formula  space group  system  functional  remark  result  lab value
Sc3Mn2Zn  P4/mmm  -  r2SCAN  doubtful  Voigt–Reuss–Hill shear modulus 42.77 GPa; E_Hill 105.7 GPa; elastic stiffness coefficient c11 100.6 GPa; elastic stiffness coefficient c12 51.56 GPa; elastic stiffness coefficient c13 47.71 GPa; elastic stiffness coefficient c33 103.3 GPa  -
LiSbS  C2/m  at 3 GPa  HISS  -  V/N 21.0 Å3/atom  -
Y6NbO12  R-3  -  MACE-MPA-0 (machine-learned potential)  -  Voigt–Reuss–Hill shear modulus 63.43 GPa; E_Hill 165.7 GPa; elastic stiffness coefficient c11 226.1 GPa; elastic stiffness coefficient c12 107.3 GPa; elastic stiffness coefficient c13 90.90 GPa; elastic stiffness coefficient c33 252.0 GPa  -
LaRh2GaGe  I4mm  -  HSE06  -  ΔEf -1.07 eV atom⁻¹  -
Sc3Y2GaN6  P-6m2  -  PBEsol  without LO-TO splitting  ω_max(Γ) 757 cm^-1  -
CuBC4N4  P-43m  -  HSE06+BSE  -  binding energy of the lowest Q = 0 exciton 1.561 eV; lowest dipole-allowed exciton energy 3.493 eV; n_BSE(589 nm) 1.964  -
VWRhPt  Pmmm  [100], [001] shear strain component = +4.5%  HSE06  -  average DOS within approximately ±0.2 eV of the Fermi level 0.385 states/eV per atom; average vF 7.326 10⁵ m/s; strain-induced change in total energy 16.58 meV per atom; stress in shear 8.336 GPa  -
Ba2RuN2  I4/mmm  -  LDA  -  V/N 21.4 Å3/atom  -
RbCs2P  Fm-3m  -  TASK  -  computed lowest direct band-gap energy E_dir 2.696 eV  -
Si3C  P-4m2  under biaxial strain of +0.8% in the (001) plane  PBEsol  -  V/N 14.7 Å3/atom  -
wurtzite BP  -  -1.6% [11-20] uniaxial strain  CAM-B3LYP  -  computed band gap 4.58 eV  unstrained BP (adamantine, F-43m): band gap = 2.0 eV (300 K)
GaAlB2N4  R3m  -1% biaxial strain in the (0001) plane  mBEEF  -  strain-induced change in total energy 3.987 meV per atom; average in-plane stress (tensile positive) -6.529 GPa  -
Pb7Se6Te  R3m  -  LDA  -  CBM effective mass 0.39 m_0  -
BeZnPb2As4  I-42m  -  WC  -  average DOS within approximately ±0.2 eV of the Fermi level 0.079 states/eV per atom  -
Ba2ZrSnO6  Fm-3m  -  r2SCAN  -  lowest optical phonon frequency at Γ (imaginary shown as negative) 82.49 cm^-1  -
TiAg  Pmma  -  HSE06  -  ΔEf 0.05 eV atom⁻¹  TiAg (P4/nmm): formation enthalpy = -3.199 kJ/mol (powder, direct synthesis calorimetry)
CaAl2B2O7  R32  -  SCAN  -  computed band gap 5.26 eV  -
ScNbW4  F-43m  -  PET-OMAD-S (machine-learned potential)  -  bulk elastic modulus 217 GPa  -
CrB-type YSi  -  -  PBEsol  -  average DOS within approximately ±0.2 eV of the Fermi level 0.532 states/eV per atom; average vF 4.229 10⁵ m/s  -
ZrAgCuSn  F-43m  -  MACE-MPA-0 (machine-learned potential)  -  bulk elastic modulus 103 GPa  -
HfZrNbTe6  P3m1  under biaxial strain of +1.6% in the (0001) plane  rVV10  -  lowest optical phonon frequency at Γ (imaginary shown as negative) 20.29 cm^-1  -
TiHf3  P4/mmm  -  WC  -  V/N 20.3 Å3/atom  -
CaPtSi2  P63/mmc  using the CaNiSi2 cell parameters  PBEsol  -  computed band gap 0.00 eV  -
Hg5Zn2Se7  I-4m2  -  SG4  -  ΔEf -0.30 eV atom⁻¹  -
Cd3BAsO3  P63/mmc  using the Ca3BAsO3 cell parameters  HSE06  -  computed band gap 0.00 eV  -
SrCaNb2B8  Immm  -  r2SCAN  -  average DOS within approximately ±0.4 eV of the Fermi level 0.271 states/eV per atom  -
L12 AuNi3  -  using the AuCu3 cell parameters  HISS  -  net magnetization 0.64 μB/atom  unstrained Ni0.75Au0.25 (alloy, Fm-3m): saturation moment per atom = 0.32 μB (quenched solid solution, from saturation magnetisation extrapolated to 0 K)
GaBiCl6  P312  -  rVV10  -  elastic stiffness coefficient c13 3.28 GPa; elastic stiffness coefficient c33 22.29 GPa; elastic stiffness coefficient c44 2.16 GPa; νH 0.340  -
Mg2HgZn5Te8  P3m1  -  LDA  doubtful: it includes the strain energy of another functional's geometry  ΔEf -0.44 eV atom⁻¹  -
Ba2ZnO2ClBr  I4mm  -  r²SCAN+D3(BJ)-ATM  -  computed band gap 2.04 eV  -
CuNiO2  Pmmm  -  optB88-vdW  -  average DOS within approximately ±0.4 eV of the Fermi level 0.419 states/eV per atom; largest local magnetic moment (spin contribution) 1.304 Bohr magnetons  -
TiSiC2  P-4m2  -1.5% [110] uniaxial strain  PBEsol  -  strain-induced change in total energy 0.610 meV per atom; uniaxial tensile stress (negative in compression) -1.027 GPa  -